Computed values

| crystal | space group | case | functional | remark | result | experimental value |
|---|---|---|---|---|---|---|
| cubic Sr<sub>2</sub>CoWS<sub>6</sub> | Fm-3m | pressurized to 2 GPa | PBE | - | maximum spin magnetic moment on a single atom 1.046 μ_B | - |
| trigonal ordered In<sub>0.5</sub>Al<sub>0.5</sub>N | P3m1 | - | MACE-MPA-0 (machine-learned potential) | - | average volume per atom 13.2 Å³ per atom | - |
| tetragonal HfCrFe<sub>2</sub> | P4/mmm | uniaxially strained by -1.2% along [001] | PBEsol | - | average volume per atom 12.6 Å³ per atom | - |
| ZrSnPt2S8 | C2/m | - | PBE | - | average distance from the Zr site to its 6 nearest neighbors 2.586 Å | - |
| tetragonal Sr<sub>3</sub>Ti<sub>2</sub>SnO<sub>9</sub> | P4/mmm | -2.4% strain along the [001] axis, no transverse cell relaxation | PBEsol | doubtful | harmonic mean of the directional hole effective masses 1.108 m_e | - |
| rhombohedral Co<sub>2</sub>PF | R-3m | - | PBEsol | - | average volume per atom 10.1 Å³ per atom | - |
| monoclinic TlAg<sub>3</sub>Se<sub>2</sub> | C2/m | biaxially strained by -0.8% in the (001) plane | WC | doubtful | harmonic mean of the directional hole effective masses 0.239 m_e | - |
| CaZrPd4P4 | C2/m | -1% biaxial strain in the (100) plane | r2SCAN | - | longest Ca–X distance (X = first-shell neighbor) 3.270 Å; ε<sub>⊥</sub> (normal to the (100) plane) 1.512 % | - |
| rhombohedral Pb<sub>6</sub>SnSe<sub>7</sub> | R-3 | - | PBEsol | - | average volume per atom 28.1 Å³ per atom | - |
| B2 ZnAu | Pm-3m | - | LDA | - | average volume per atom 14.9 Å³ per atom | volume 15.48 Å³/atom (diffraction) |
| SrAl3Ga | F222 | - | r2SCAN | - | DOS within ~0.4 eV of E<sub>F</sub> 0.228 states/eV per atom | - |
| tetragonal Sr<sub>2</sub>ZrRuO<sub>6</sub> | P4/mmm | uniaxially strained by -1% along [001] | PBEsol | - | spin polarisation in the vicinity of the Fermi level -1.30 %; applied uniaxial stress (σ > 0 for tension) -2.956 GPa | - |